Computed values

Experiment gives LiMnInF6 (P321) a = 8.847, c = 4.78 Å.
Task: estimate the PBE+U result for trigonal LiMnInF₆ in P321.
Answer: a-axis lattice constant 9.172 angstrom and unit cell dimension c 4.846 angstrom

Task: estimate the vdW-DF-cx result for rhombohedral CrPC in R3̄m (under an applied pressure of 3 GPa).
Answer: theoretical band gap 0.00 eV

Task: estimate the RPBE result for hexagonal K₃Mo₂O₇Br in P6₃/mmc (remark: doubtful).
Answer: electron effective mass m* 3.57 mₑ

Q: What does DFT (PBE) give for TlTaO4 in Cmc21 (-1.6% biaxial strain in the (001) plane)?
A: The V/N is 14.0 A^3/atom.

Task: estimate the rSCAN result for cubic HfSi₅N₈ in F4̄3m.
Answer: theoretical band gap 3.79 eV

Task: estimate the DFT (PBE) result for hexagonal Na₂AsF in P6̄m2 (under an applied pressure of 5 GPa).
Answer: average DOS within approximately ±0.2 eV of the Fermi level 0.133 states/eV per atom

Q: What does PBE+D3(BJ) give for orthorhombic Cu₂SnP₂Cl₂ in Fmm2?
A: The ΔH_f is -0.19 eV/atom.

Task: estimate the r2SCAN meta-GGA result for δ′-Ti2N in I41/amd (-1% biaxial strain in the (100) plane).
Answer: average DOS within approximately ±0.2 eV of the Fermi level 0.425 states/eV per atom

Q: What does DFT (PBEsol) give for NiCoIn in P3m1?
A: The V/N is 13.4 A^3/atom.

Task: estimate the DFT-LDA result for tetragonal FePt₂Ni in P4/mmm (remark: not the ground state).
Answer: longitudinal sound speed in the polycrystalline material 5.014 km s⁻¹, transverse elastic wave velocity in the polycrystal 2.595 km s⁻¹ and Debye temperature from elastic wave velocities 369.0 K

Q: What does rigid-ion Morse (force field) give for Mg3ZnGe2O8 in R-3m?
A: The lowest zone-center optical phonon frequency (negative if imaginary) is 165.6 1/cm.

Q: What does DFT (PBE) give for tetragonal LaSc₂S₄I in P4/mmm?
A: The direction-averaged hole mass m_h (harmonic mean) is 0.614 mₑ, the shear modulus (VRH average) is 14.62 GPa, the isotropic Young's modulus in the Voigt–Reuss–Hill (VRH) scheme is 40.07 GPa, the elastic stiffness constant C11 is 84.40 GPa and the elastic stiffness constant C12 is 54.77 GPa.